First-principles data

crystal; space group; functional; average volume per atom [Å^3/atom]; experimental value
chalcopyrite CuBSe2; I-42d; HSE06; 17.0; -
Nb4C3S; P63/mmc; r2SCAN; 12.4; -
Mg3ZnGe4As8; P-4; r2SCAN+rVV10; 23.9; -
cinnabar-type mercuric oxide; -; r2SCAN+D4; 16.4; HgO (Imm2): volume 16.13 Å³/atom (diffraction)
Rb4Mg3Hg3Te8; P-1; r2SCAN+rVV10; 35.9; -
GaAl3N4; Pmn2_1; HSE06; 10.6; -
Hg5S4O14; P-1; rev-vdW-DF2; 18.4; -
V2MoO6; P4_2/mnm; r2SCAN; 10.3; -
cesium lead fluoride; Ima2; r2SCAN+rVV10; 21.0; CsPbF3 (Pm-3m): volume 22.12 Å³/atom (diffraction)
Tl2HgSnTe4; I-42m; r2SCAN+rVV10; 32.5; volume 31.54 Å³/atom (175 K, diffraction)
Sr2Rh4IrB4; Fmmm; r2SCAN; 14.2; -
BeSiS3; C222_1; r2SCAN+rVV10; 18.0; -
Tl2Si2O5; P63/mmc; HSE06; 21.0; -
wolframite-type magnesium tungstate; -; r2SCANh; 10.8; volume 11.00 Å³/atom (diffraction)
Ti3SnO7; P2_1/m; r2SCANh; 11.9; -
NaBa4Be2Zr2B6O18ICl2; P4_2nm; r2SCAN; 14.8; -